ordered Hf0.5Zr0.5O2 in #59, at 8 GPa by BLYP → calculated band gap 4.1 eV
Pb4FeRuTa2O12 in #139 by PBE+U → calculated band gap 0.0 eV
fluorite-type PbF2, +1.2% biaxial strain in the (001) plane by HSE06@PBE → calculated band gap 5.7 eV [expt.: unstrained PbF2 (CaF2 type, Fm-3m): band gap = 5.0 eV (approximate)]
Ni2AgCuSn4 in #10 by WC → calculated band gap 0.0 eV
Ba2ZrPbO6 in #123 by HSE06@PBE → calculated band gap 1.3 eV
CdSnO2 in #129 by revPBE → calculated band gap 0.0 eV
ordered W0.5Mo0.5Te2, freestanding sheet, +6% uniaxial strain along a shortest lattice vector by GGA-PBE → calculated band gap 0.8 eV
Y2ScInN4 in Cm by r²SCAN → calculated band gap 1.4 eV
ordered WS1.5Se0.5 in #156 by GGA-PBEsol → calculated band gap 0.8 eV
TaCr4CN4 in #156 by revPBE → calculated band gap 0.0 eV
Ag6AsPS6 in #146 by GGA-PBEsol → calculated band gap 0.9 eV
TiSiO4 in #216, +3.6% shear strain between [110] and [001] by HSE06 → calculated band gap 5.7 eV
Nb2CO2, sheet, -2% biaxial strain in its plane by r²SCAN → calculated band gap 0.0 eV
Pb3HfZr2O9 in #65 by GGA-PBE → calculated band gap 2.4 eV
ordered Mg0.75Hg0.25S0.5Se0.5 in #25 by GGA-PBE → calculated band gap 1.3 eV
MoNbSe4 in #187 by LDA → calculated band gap 0.0 eV
MnCo2NiB4 in Pm by LDA → calculated band gap 0.0 eV
SnGeO4 in Cmmm, +0.75% shear strain between [100] and [001] by HSE06@PBE → calculated band gap 2.8 eV
LaCrGe3 in #194, spins ferromagnetic by GGA-PBE → calculated band gap 0.0 eV [expt.: LaCrGe3 (hexagonal, P63/mmc): band gap = 0 eV (metallic, no gap)]
In4C2Ge in #160, at 8 GPa by r²SCAN+rVV10 → calculated band gap 0.0 eV
ordered Sn0.25Ge0.25Si0.5O2 in #6, -1% biaxial strain in the (010) plane by GW (G0W0 from PBE) → calculated band gap 4.2 eV
rhombohedral GeTe by HSE06 → calculated band gap 0.8 eV [expt.: band gap = 0.6 eV (distorted rock salt)]
YTaO4 in #115 by GW (G0W0 from PBE) → calculated band gap 3.7 eV [expt.: YTaO4 (phase not stated): optical gap = 5.0 eV (luminescence excitation spectrum)]
Sr2SnTiO6 in P4/mmm by HSE06 → calculated band gap 3.4 eV
WMoGeSi3 in Amm2, +3% uniaxial strain along [100] by GGA-PBEsol → calculated band gap 0.0 eV
Mn3CoSi4 in #146, -2% uniaxial strain along [0001] by vdW-DF-cx → calculated band gap 0.0 eV
TaVNb2S8, freestanding sheet, +1.2% biaxial strain in its plane by WC → calculated band gap 0.0 eV
Cu2AlGaO4 in P-3m1 by GW (G0W0 from PBE) → calculated band gap 2.3 eV [expt.: CuAl0.5Ga0.5O2 (alloy, R-3m): band gap = 2.84 eV (optical absorption)]
fcc Sc by LDA → calculated band gap 0.0 eV [expt.: Sc (phase not stated): band gap = 0 eV (metallic, no gap)]
Sn2SeTe in R-3m by r²SCAN → calculated band gap 0.0 eV
Sr2AlBiO6 in #225, at 3 GPa by r²SCAN+D3(BJ) → calculated band gap 1.2 eV
Cu3VO4 in I-42m by GGA-PBEsol (remark: doubtful: the gap is so narrow that the bands may be crossed or inverted) → calculated band gap 0.1 eV [expt.: optical gap = 1.17 eV (roughly, at an unstated temperature, by diffuse reflectance, on a powder)]